Calculations on TiSiC2 (No. 156) (-0.8% uniaxial strain along [11-20]) with PBEsol (remark: doubtful) yield a hole mass (harmonic mean over directions) of 1.669 m_e.

Calculations on YTaO4 (Pbcn) with PBE yield a calculated smallest direct gap of 3.397 eV. As measured, YTaO4 (C2/c) has an optical gap of 5.0 eV (single crystal, absorption edge from Tauc plots of polarized transmittance).

Calculations on Ti2PbBaO6 (No. 44) (-0.5% biaxial strain in the (001) plane) with PBE yield a volume of 13 Å³ per atom.

With rSCAN, we obtain for Li6AsO5Cl (No. 216) a calculated smallest direct gap of 4.595 eV.

Calculations on zinc telluride (No. 186) (-0.5% uniaxial strain along [0001]) with LDA yield a calculated band gap of 1.3 eV. In the lab, unstrained ZnTe (phase not stated) shows a band gap of 2.26 eV (300 K, direct; zincblende and wurtzite not distinguished).

Calculations on GaMnTl2F7 (No. 74) with PBE+U yield a lattice constant a of 7.903 Å, a lattice constant b of 10.96 Å and a lattice constant c of 8.435 Å.

Calculations on a sheet of Zr2Se3S (-1.5% biaxial strain in its plane) with MS2 yield a mean electron mass of 0.37 electron masses.

With LDA, we obtain for magnesium germanium nitride (No. 156) a bulk modulus of 144 GPa.

With SevenNet-0 (machine-learned potential), we obtain for Li2SnCSiO7 (P21/m) an energy of formation of -2.0 eV per atom.

With PBE, we obtain for SnCdSSe (No. 123) (at 2 GPa) a density of states within about 0.2 eV of the Fermi level of 0.183 states/eV per atom and a mean Fermi velocity of 7.375 10⁵ m/s.

Calculations on wurtzite indium monophosphide (No. 186) with LDA (remark: without LO-TO splitting) yield a top optical phonon of 335 cm⁻¹. In experiments on InP (zincblende, F-43m), the highest zone-centre phonon is 308.2 cm⁻¹ (4.2 K, quoted from earlier work).

With r2SCAN+rVV10, we obtain for germanium disulphide (No. 180) a calculated band gap of 1.3 eV. Experimentally, GeS2 (phase not stated) has a band gap of 3.4 eV.